First-principles data

compound, space group, case, method, remark, highest optical phonon frequency at Γ [1/cm], observed
tetragonal Rh-Pt-Zn compound RhPt2Zn, P4/mmm, -, optB88-vdW, without LO-TO splitting, 216, -
rhombohedral LuOPZn, R-3m, -2.4% [1-100] uniaxial strain, DFT-PBEsol, without LO-TO splitting, 478, -
rhombohedral Ga4InP2Sb3, R3m, at 1 GPa, DFT-PBEsol, without LO-TO splitting, 353, -
MgZrRu4, F-43m, on the lattice of MgZrCo4, DFT-HSE06, without LO-TO splitting, 383, -
KLiCu2Br4, I222, -0.5% uniaxial strain along [010], DFT-PBEsol, without LO-TO splitting, 304, -
tetragonal La-Ag-In compound LaAgIn5, P4/mmm, -, SevenNet-l3i5 (machine-learned potential), without LO-TO splitting, 107, -
monoclinic ordered Ge0.75Si0.25C, Pm, -, DFT-r2SCAN, without LO-TO splitting, 1063, -
orthorhombic Pt-Cu compound PtCu3, Pmmm, -, DFT-r2SCAN, without LO-TO splitting, 237, -
trigonal Mg2CdZn3Te6 (magnesium cadmium zinc telluride), P3m1, ε_biax = +2.4% in the (0001) plane, r2SCAN+D4, without LO-TO splitting, 283, -
cubic Li-Rh-In compound LiRh2In, Fm-3m, -, DFT-r2SCAN, without LO-TO splitting, 376, -
D022 InPd3, -, ε_biax = +1% in the (110) plane, DFT-HSE06, without LO-TO splitting, 195, -
tetragonal Mn-Co-Sn compound Mn3CoSn8, P422, -, DFT-PBEsol, doubtful; without LO-TO splitting, 233, -
tetragonal GaTaO4 (gallium tantalum oxide), I4_1md, -, DFT-PBEsol, without LO-TO splitting, 850, -
tetragonal Pd-In compound Pd3In2, I4/mmm, -, PET-OMat-S (machine-learned potential), without LO-TO splitting, 159, -
tetragonal Ca2H2Se, I4/mmm, -, DFT (LDA), without LO-TO splitting, 1046, -
monoclinic HfMoGe4 (hafnium molybdenum germanide), C2/m, -, PET-OMat-S (machine-learned potential), without LO-TO splitting, 212, -
IO2F, Cc, +3% biaxial strain in the (010) plane, PET-OMat-S+D3(BJ) (machine-learned potential), without LO-TO splitting, 855, -
tetragonal Sr-Mg-Sn-Al compound SrMgSn2Al, I-4m2, -, PET-OMAD-S (machine-learned potential), without LO-TO splitting, 246, -
trigonal ZrSnPtS6 (zirconium tin platinum sulfide), P3m1, under +0.75% shear between [11-20] and [1-100], PET-MAD-S 1.6+D3(BJ) (machine-learned potential), without LO-TO splitting, 370, -
monoclinic GaSSeTl, C2/m, +3% [100] uniaxial strain, rVV10, without LO-TO splitting, 268, -
tetragonal ClIO2Sc2, P4mm, -, DFT-PBEsol, without LO-TO splitting, 581, -
orthorhombic La3CuGe3 (lanthanum copper germanide), Imm2, ε_biax = -3% in the (001) plane, DFT-r2SCAN, without LO-TO splitting, 246, -
trigonal Mg-Pd compound Mg2Pd, P-3m1, -, EAM (force field), without LO-TO splitting, 325, -
orthorhombic MgCd2Zn2Se5 (magnesium cadmium zinc selenide), Imm2, using the MgCd2Zn2S5 cell parameters, DFT-PBEsol, without LO-TO splitting, 375, -
hexagonal InGaScP3 (indium gallium scandium phosphide), P6_3mc, using the InGaAlP3 cell parameters, DFT-PBEsol, without LO-TO splitting, 416, -
cubic RbMgCl3 (rubidium magnesium chloride), Pm-3m, "+1% equibiaxial strain in (110), other strain components zero", r2SCAN+D4, without LO-TO splitting, 265, -
SrMgCu2Zn2, P-3m1, -, PET-OMAD-S (machine-learned potential), without LO-TO splitting, 251, -
monoclinic FrAgCu2Se2 (francium silver copper selenide), C2/m, ε_biax = -1% in the (010) plane, DFT-r2SCAN, without LO-TO splitting, 326, -
wurtzite SZn, P6_3mc, under +2.25% shear between [0001] and [1-100], DFT-r2SCAN, without LO-TO splitting, 339, unstrained SZn (F-43m): highest zone-centre phonon 276.9 cm⁻¹ (inelastic neutron scattering at room temperature)
orthorhombic Ge2N4Sn, Imma, ε_biax = +1% in the (010) plane, DFT-r2SCAN, without LO-TO splitting, 779, -
Ti2SiC, P4/mmm, -0.5% uniaxial strain along [100], DFT (LDA), without LO-TO splitting, 564, -
trigonal Co-Ag-Ni compound Co3Ag2Ni3, P3m1, -, EAM (force field), without LO-TO splitting, 303, -